Calculated properties

Crystal & Space group & measured & Theory & Result \\
\hline
Be4BPS4 & Pmn2_1, #31 & - & HISS & band gap calculated with HISS 3.39 eV; offset of the lowest direct gap above the band gap calculated with HISS 0.00 eV \\
InGaN2 & Pna21 & In0.5Ga0.5N (alloy, wurtzite, P63mc): band gap = 1.75 eV (film, 295 K, optical absorption) & HISS & band gap calculated with HISS 2.50 eV; offset of the lowest direct gap above the band gap calculated with HISS 0.00 eV \\
Ag2BeSiSe4 & I-4, #82 & - & HISS & band gap calculated with HISS 2.93 eV; offset of the lowest direct gap above the band gap calculated with HISS 0.00 eV \\
B13N11 & C2/m & - & HISS & band gap calculated with HISS 2.01 eV; offset of the lowest direct gap above the band gap calculated with HISS 0.00 eV \\
Ca2Cd15Al2Si6O32 & P-1, #2 & - & HISS & band gap calculated with HISS 4.01 eV \\
NaAgSi2O3Se2 & P2, #3 & - & HISS & band gap calculated with HISS 3.41 eV; offset of the lowest direct gap above the band gap calculated with HISS 0.00 eV \\
calcium magnesium nitride & P-3m1, #164 & band gap = 3.2 eV (trigonal P-3m1, powder, 300 K, diffuse reflectance) & HISS & band gap calculated with HISS 4.11 eV; offset of the lowest direct gap above the band gap calculated with HISS 0.00 eV \\
ZnAl2O4 spinel & Fd-3m & - & HISS & band gap calculated with HISS 7.13 eV; offset of the lowest direct gap above the band gap calculated with HISS 0.00 eV \\
Na6MgCd3Sb2O12 & P2, #3 & - & HISS & band gap calculated with HISS 4.32 eV \\
MgBe2N2 & P-3m1 & - & HISS & band gap calculated with HISS 6.19 eV; offset of the lowest direct gap above the band gap calculated with HISS 1.41 eV \\